Calculated properties

DFT (PBEsol) run on Mg4AgAu5InHg (space group P2/m, #10) finished: theoretical band gap = 0.00 eV
hybrid DFT (HSE06) run on ordered ScAs0.5Sb0.5 (space group C2/m, #12) finished: theoretical band gap = 0.00 eV
PBEsol+DMFT run on Fe2Co2Ge, (0001) surface slab, about 12 Å thick (on the ordered crystal's own axes) finished: theoretical band gap = 0.00 eV
HSE06+D3(BJ) run on VSe5 (space group Cmcm, #63), nanosheet, 2 layers finished: theoretical band gap = 0.00 eV
DFT (PBEsol) run on La2Cu5PdAl (space group Cm, #8) finished: theoretical band gap = 0.00 eV
HSE06+D3(BJ) run on ordered WSe1.5Te0.5 (space group P2/m, #10), nanosheet, 2 layers finished: theoretical band gap = 1.58 eV
hybrid DFT (HSE06) run on (11-20) BaSrRhGe surface (space group R3m, #160), 6.5 Å film finished: theoretical band gap = 0.00 eV
r²SCAN+SOC run on (110) Li2MgIn surface (space group Fm-3m, #225), 9.4 Å film finished: theoretical band gap = 0.00 eV
HSEsol run on (110) Sr5N2Se2 surface (space group C2/m, #12), 9.2 Å film finished: theoretical band gap = 1.51 eV
hybrid DFT (HSE06) run on (10-11) IrRhPd surface (space group P-3m1, #164), 9.2 Å film finished: theoretical band gap = 0.00 eV
hybrid DFT (HSE06) run on BaAsF (space group C2/m, #12) finished: theoretical band gap = 0.00 eV
HSE03 run on Nb2WMo6 (space group C2/m, #12) finished: theoretical band gap = 0.00 eV
hybrid DFT (HSE06) run on CaMg5As4 (space group P-3m1) finished: theoretical band gap = 1.64 eV
DD-r²SCANH run on SrMgP2O7 (space group C2, #5) finished: theoretical band gap = 9.15 eV
DFT (PBEsol) run on (110) YRuRhSn surface (space group F-43m, #216), 9.2 Å film finished: theoretical band gap = 0.00 eV
rVV10 run on TaMoS3Te (space group P2/m, #10), nanosheet, 3 layers finished: theoretical band gap = 0.00 eV
hybrid DFT (HSE06) run on (100) Sc4CS3 surface (space group I4/mmm, #139), 10.1 Å film finished: theoretical band gap = 0.00 eV
BEEF-vdW run on ScZnIn (space group P63mc), (11-20) surface, 4.5 Å film finished: theoretical band gap = 0.00 eV
hybrid DFT (HSE06) run on (001) HfZr5In6 surface (space group Immm, #71), 19.8 Å film finished: theoretical band gap = 0.00 eV
hybrid DFT (HSE06) run on (010) MnFe4Ni surface (space group Amm2, #38), 4.2 Å film finished: theoretical band gap = 0.00 eV
r²SCAN+rVV10 run on V3W6Cr2 (space group C2/m), (110) surface, 8.5 Å film finished: theoretical band gap = 0.00 eV
hybrid DFT (HSE06) run on (010) La6SbBi5 surface (space group C2/m, #12), 20.8 Å film finished: theoretical band gap = 0.00 eV
DFT (PBEsol) run on Sc3Ru2Co (space group Cmmm), (010) surface, 6.6 Å film finished: theoretical band gap = 0.00 eV
DFT (r2SCAN) run on (010) Cs2AuCdO surface (space group P2_1/m, #11), 9.7 Å film finished: theoretical band gap = 0.60 eV
hybrid DFT (HSE06) run on Ag3VSe4 (space group P-43m) finished: theoretical band gap = 1.58 eV
hybrid DFT (HSE06) run on Zn6TeSe5 (space group C2, #5) finished: theoretical band gap = 1.42 eV
hybrid DFT (HSE06) run on LaOBr (space group P4/nmm, #129) (remark: doubtful: it relaxed to a cell whose proportions differ from the given one's by over 8%) finished: theoretical band gap = 5.52 eV [experiment: band gap 5.35 eV (powder, diffuse reflectance)]
optPBE-vdW run on (001) Ba7GaBi2O2 surface (space group I4/mmm, #139), 14.4 Å film finished: theoretical band gap = 0.00 eV
DFT (LDA) run on Hf2ZrNbN4 (space group R-3m, #166) finished: theoretical band gap = 0.00 eV
hybrid DFT (HSE06) run on Mg4SiGeO8 (space group F-43m, #216) finished: theoretical band gap = 5.98 eV
HISS run on TaIr3Si2 (space group P4/mmm, #123) finished: theoretical band gap = 0.00 eV
DD-RSH-CAM run on YBiSb4O8BrCl (space group I4mm, #107) finished: theoretical band gap = 1.84 eV